crystal & space group & case & lab value & functional & remark & result \\
\hline
carbon dioxide & P3121 & - & - & DFT-PBEsol & doubtful: it includes the strain energy of another functional's geometry & energy relative to the P41212 structure 83.26 meV/atom \\
NiAs-type molybdenum mononitride & P63/mmc & - & MoN (P63mc): volume 10.01 Å³/atom (diffraction) & DFT-PBE & - & volume 10.1 Å³ per atom \\
Cs3Cl2Br & Immm & uniaxially strained by -3.6% along [100], zero transverse strain & - & DFT-PBEsol & - & lowest optical phonon at the zone centre (negative if imaginary) 38.10 cm⁻¹; mean electronic relative permittivity 2.611; long-wavelength refractive index (mean over directions) 1.616 \\
Sr2HfZrO6 & Amm2 & - & - & SevenNet-0 (machine-learned potential) & - & volume 14.5 Å³ per atom \\